DFT results

Q: What does r²SCAN give for Ca₂Zn₂ThSi₃O₁₂ (I4₁/acd, tetragonal)?
A: The formation energy is -3.01 eV per atom.

Q: What does r²SCAN give for BaB₄O₇ (Pmn2₁, orthorhombic)?
A: The formation energy is -2.81 eV per atom.

Task: estimate the r2SCAN+U result for potassium molybdenum oxide (K₇Mo₃O₁₃) (P1, triclinic).
Answer: volume 18.8 Å³ per atom

Q: What does r2SCAN+rVV10 give for the (100) surface plane of silver gold tantalum telluride (AgAu₂TaTe₄) (P-42c, tetragonal) (remark: may be polar)?
A: The surface energy is 0.50 J/m².

Task: estimate the r2SCAN+rVV10 result for osmium arsenide (OsAs₄) (P2₁/c, monoclinic).
Answer: formation energy -0.10 eV per atom

Q: What does HSE give for lithium thallium barium telluride (LiTlBa₂Te₃) (Cmce, orthorhombic)?
A: The calculated band gap is 1.50 eV.

Task: estimate the r2SCAN+rVV10 result for CdIn₄As₄Te (I-4, tetragonal).
Answer: density 5.64 g/cm³, energy above competing phases 45 meV/atom and cohesive energy 3.01 eV/atom

Experiment gives CuFeS2 (tetragonal chalcopyrite, I-42d) a shear modulus of 26.94 GPa (ceramic, 300 K, derived from ultrasonic sound velocities) and a Young's modulus of 69.9 GPa (ceramic, 300 K, derived from ultrasonic sound velocities).
Task: estimate the r²SCAN result for copper iron sulfide (CuFeS₂) (P-4m2, tetragonal).
Answer: shear modulus 27 GPa and Young's modulus 73 GPa

Task: estimate the r²SCAN result for Sr₃Lu₂Si₃O₁₂(100) surface (Ia-3d, cubic).
Answer: surface energy 1.61 J/m²

Q: What does r2SCAN+rVV10 give for MgIn₁₀Se₁₀S₆ (R3m, rhombohedral)?
A: The formation energy is -0.76 eV per atom.

Q: What does HSE give for Mg4TeS3 (Pmn21)?
A: The calculated least direct gap is 3.86 eV and the calculated band gap with spin-orbit coupling is 3.68 eV.

Q: What does r²SCAN give for Zr₄SiC₂ (Cmcm, orthorhombic)?
A: The elongation of the equilibrium shape is 1.07, the flatness of the equilibrium shape is 1.03, the share of the equilibrium shape on its main form of face is 49 %, the mean surface energy of the equilibrium shape is 1.92 J/m², the formation energy of a 5 nm particle is -0.631 eV per atom and the sphericity of the equilibrium shape is 0.89.

Task: estimate the r2SCAN+rVV10 result for sodium titanium sulfide (Na₈Ti₈S₃₁) (P1, triclinic).
Answer: calculated band gap 1.17 eV

Task: estimate the HSE result for lithium tantalum telluride (LiTaTe₂) (P6₃/mmc, hexagonal).
Answer: calculated least direct gap 1.20 eV and calculated band gap with spin-orbit coupling 0.80 eV

Q: What does r2SCAN+U give for GdLuFe15Si15O48 (P1) (remark: the magnetic order is undecided)?
A: The magnetic moment is 0.36 μB per atom.

Q: What does r²SCAN give for CaCu₃Al₂ intermetallic (P6/mmm, hexagonal)?
A: The bulk modulus is 95 GPa.

Task: estimate the r²SCAN result for Ti₁₂Os₁₈Ge₆H (C2/m, monoclinic) (NSP calculation).
Answer: density 14.23 g/cm³, cohesive energy 6.67 eV/atom and states at Fermi level 0.201 per eV per atom

Experimentally, CuGaS2 (I-42d) has a band gap of 2.4 eV (chalcopyrite).
Task: estimate the HSE result for chalcopyrite CuGaS2 (I-42d).
Answer: calculated band gap 2.14 eV

Q: What does r²SCAN give for Ti5Os2O2 (I4/mmm)?
A: The lead of parallel spins over the best other order is -30 meV per magnetic atom.

Task: estimate the r2SCAN+rVV10 result for Bi₃B₄Br₅ (R3, rhombohedral).
Answer: volume 27.1 Å³ per atom

Q: What does r2SCAN+rVV10 give for magnesium tin selenide (Mg₂₅SnSe₂₇) (I4mm, tetragonal)?
A: The shear modulus is 44 GPa and the Young's modulus is 107 GPa.

Task: estimate the r²SCAN result for Ba3La2GeS4 (Cm).
Answer: formation energy -2.07 eV per atom

Q: What does r²SCAN give for titanium niobium nitride (TiNbN₂) (P4/mmm, tetragonal)?
A: The volume is 10.2 Å³ per atom.

Q: What does r²SCAN give for ordered TiRu₂Sn₀.₅Si₀.₅(112) surface (P4/mmm, tetragonal)?
A: The work function is 4.41 eV.

Q: What does r²SCAN give for the (101) surface plane of strontium magnesium aluminum nitride (SrMg₂AlN₃) (Pnnm, orthorhombic)?
A: The ionization energy is 3.58 eV.

Q: What does HSE give for strontium bismuth telluride (Sr₈Bi₂Te₅) (I4/mmm, tetragonal)?
A: The calculated band gap is 0.00 eV.

Q: What does r²SCAN give for Y₃Rh₈Ga₃ intermetallic (Pm-3m, cubic)?
A: The shear modulus is 48.8 GPa and the Young's modulus is 130 GPa.

Q: What does r²SCAN give for Pt3Ga2Si4 (P4/mbm)?
A: The shear modulus is 49 GPa and the Young's modulus is 134 GPa.

Q: What does the study of doping limits (r2SCAN, against HSE06's band edges) give for lanthanum tin oxide (La₂Sn₂O₇) (Fd-3m, cubic)?
A: The p-type doping limit above the valence-band top is 0.99 eV.

Task: estimate the r2SCAN+rVV10 result for D022 VAl₃ (I4/mmm, tetragonal).
Answer: density 3.81 g/cm³, energy above competing phases -108 meV/atom, cohesive energy 4.37 eV/atom and states at Fermi level 0.17 per eV per atom

Task: estimate the r²SCAN result for sodium bismuth titanium oxide (NaBiTi₂O₆) (Amm2, orthorhombic).
Answer: magnetic moment 0.00 μB per atom

As measured, CuInSe1.5S0.5 (alloy, I-42d) has a band gap of 1.1 eV (film, 295 K, optical transmission).
Q: What does HSE give for ordered CuInSe₁.₅S₀.₅ (C2, monoclinic)?
A: The calculated band gap is 0.88 eV.